Q: What does G₀W₀@r²SCAN, with the vacuum from r²SCAN give for a (01-12) slab of scandium indium oxide (Sc4In2O9) (space group P-3c1)?
A: The G₀W₀ ionization energy (IE) of the lowest-energy facet is 7.23 eV and the E_vac − E_CBM (G0W0, most stable face) is 1.39 eV.

Task: estimate the r²SCAN result for a neutral N vacancy in CrZr3N6 (space group Cmc21).
Answer: change in net magnetic moment per vacancy 3 μB

Task: estimate the r²SCAN+rVV10 result for NaCdAlF6 (space group P6322).
Answer: volume 12.4 Å^3/atom
In experiments on NaCdAlF6 (Pnma), the volume is 12.52 Å³/atom (diffraction).

Task: estimate the r²SCAN+rVV10 result for InGa2Te3 (space group C2/m).
Answer: volume 34.0 Å^3/atom

Q: What does r²SCAN+rVV10 give for Mg2SnP2Te(100) (space group I-4m2)?
A: The surface energy is 0.75 J m-2.

Task: estimate the GGA-PBEsol result for Sc4As3Se (space group P-6m2).
Answer: total magnetic moment per atom 0.00 Bohr magnetons per atom

Q: What does HSE give for Ca2AgO2Cl (space group R-3m)?
A: The calculated band gap is 4.14 eV.

Q: What does r²SCAN give for AgBi2TaTe2O10(100) (space group P-1)?
A: The surface energy is 0.40 J m-2.